Calculated properties

compound & system & theory & remark & top optical phonon [cm-1] & experimental value \\
\hline
zinc telluride & (001) in-plane biaxial strain of +1.2% & SevenNet-0 (machine-learned potential) & without LO-TO splitting & 154 & unstrained ZnTe (zinc blende, F-43m): highest zone-centre phonon = 177 cm⁻¹ (single crystal, 300 K, off-resonance Raman) \\